DFT results

CaCuS2 (P4/mmm); PBEsol; theoretical band gap: 0.00 eV
trigonal Ga2NP (P-3m1); PBEsol; density of states within about 0.2 eV of the Fermi level: 0.321 states/eV per atom
rhombohedral ordered InTe0.5Se0.5 (R3m); LDA; bulk modulus: 28 GPa
B2PN, sheet, -3% biaxial strain in its plane; MACE-MPA-0 (machine-learned potential) (remark: doubtful: it relaxed to a cell whose proportions differ from the given one's by over 8%); energy relative to the unstrained cell: 35.98 meV/atom; mean in-plane stress, positive in tension: -5.879 N/m
Sc2InN3 (I4/mmm), -0.75% uniaxial strain along [001]; PBE; mean transverse strain: 0.204 %
trigonal LaAl2Ge2 (P-3m1), +1.5% (0001) biaxial strain; PBEsol (remark: without LO-TO splitting); top optical phonon: 279 cm-1
orthorhombic GeSi2 (Imm2); PBEsol; theoretical smallest direct gap: 0.948 eV
Ba2HfTe4 (I4/mmm); PBEsol (remark: doubtful); density of states within about 0.2 eV of the Fermi level: 0.089 states/eV per atom
trigonal ordered AlAs0.5Sb0.5 (P3m1); r2SCANh; theoretical band gap: 1.47 eV
tetragonal Fe6PtCo (P4/mmm), +1.5% (110) biaxial strain; PBEsol (remark: doubtful); energy relative to the unstrained cell: 4.043 meV/atom
BaCdAs2O7 (P-1), +3% biaxial strain in the (001) plane, other dimensions held; CHGNet 0.3.0 (machine-learned potential); energy relative to the unstrained cell: 7.819 meV/atom; mean in-plane stress, positive in tension: 2.271 GPa
hexagonal BiPd (P63/mmc), uniaxial [1-100] strain of +1.6%; PW91; density of states within about 0.2 eV of the Fermi level: 0.505 states/eV per atom; mean Fermi velocity: 8.357 10⁵ m/s; energy relative to the unstrained cell: 0.649 meV/atom; uniaxial stress, positive in tension: 0.551 GPa
cubic PtInSn (F-43m); PBEsol; theoretical band gap: 0.00 eV
monoclinic YInSi2O7 (C2), -3% axial strain along [001] at fixed cross-section; HSE06@PBE; theoretical band gap: 5.40 eV
tetragonal CeLaTa2Se2 (P4mm); PBE; density of states within about 0.2 eV of the Fermi level: 1.352 states/eV per atom
trigonal ordered AlSe0.75S0.25 (P3m1); PET-MAD-S 1.6+D3(BJ) (machine-learned potential); lowest optical phonon at the zone centre (negative if imaginary): 22.09 cm⁻¹
tetragonal PtS, +1% (001) biaxial strain; LDA; theoretical band gap: 0.44 eV; vs observed: unstrained PtS (P42/mmc): band gap 0.64 eV (thermal gap)
ZrS (P4/nmm), -0.75% biaxial strain in the (001) plane; revPBE; volume: 18.0 Å³/atom; vs observed: unstrained ZrS (P4/nmm): volume 19.88 Å³/atom (diffraction)
monoclinic In2Al2N3As (Cm), uniaxial [010] strain of +1.2%; LDA; energy relative to the unstrained cell: 1.111 meV/atom; uniaxial stress, positive in tension: 1.907 GPa
tetragonal MgGeO2 (P4mm); rev-vdW-DF2; volume: 14.1 Å³/atom
rhombohedral Hf5C2Ge2Sn (R3m); r2SCAN; density of states within about 0.2 eV of the Fermi level: 0.442 states/eV per atom
K4GeCS6 (P-62m); PBE; elastic Debye temperature: 199.1 K
TiVS4, two-dimensional crystal; PBE (remark: doubtful); largest spin moment on one atom: 0.229 μB
WReSSe3, sheet, -1.5% biaxial strain in its plane; r2SCAN (remark: doubtful); work function: 4.14 eV
monoclinic ordered Sn0.25Ge0.75Se (Cm); rev-vdW-DF2 (remark: doubtful: the gap is so narrow that the bands may be crossed or inverted); theoretical band gap: 0.04 eV
hexagonal HgBiO2 (P63/mmc), pressure: 3 GPa; MACE-MPA-0 (machine-learned potential); volume: 19.2 Å³/atom
CdMnSSe (P3m1), no spin; PBE+D2; theoretical band gap: 0.00 eV
cubic Cu3In (Pm-3m), with the lattice vectors of Ag3In; PBE; density of states within about 0.2 eV of the Fermi level: 0.366 states/eV per atom; mean Fermi velocity: 10.48 10⁵ m/s
KCuO (F-43m), on the lattice of KNaO; HSE06; theoretical band gap: 0.73 eV
tetragonal NaZnP (P4/nmm), uniaxial [001] strain of -3%; LDA; theoretical smallest direct gap: 0.600 eV
CdZnSi (P-6m2), at 8 GPa; PBEsol; volume: 16.7 Å³/atom
Y5Si3 (P63/mcm), -0.5% uniaxial strain along [0001]; PBEsol; theoretical band gap: 0.00 eV; vs observed: unstrained Y5Si3 (P63/mcm): band gap 0 eV (a metal, no gap)